Calculated properties

## bismuth tetroxide in C2/c
PBEsol results
theoretical energy gap: 1.12 eV
experimental value: optical gap 2.0 eV (at an unstated temperature)

## Co4PdFe in Pmm2
PBEsol results
theoretical energy gap: 0.00 eV

## GeI3 in R-3, at 2 GPa
MN12-L results
theoretical energy gap: 1.95 eV

## Ga4Al2NSb5 in Pm
HSE06 results
theoretical energy gap: 0.00 eV

## Mg6S4SeTe in Cm
HSE06 results
theoretical energy gap: 2.73 eV

## ZnAc2O4 in I4/mmm, (001) biaxial strain, ε = -1%
r²SCANh results
theoretical energy gap: 1.95 eV

## PtTiNb2S8 in P3m1, 4.5 GPa
optB88-vdW results
theoretical energy gap: 0.00 eV

## Au3Sn4 in C2/m
HSE06 results
theoretical energy gap: 0.00 eV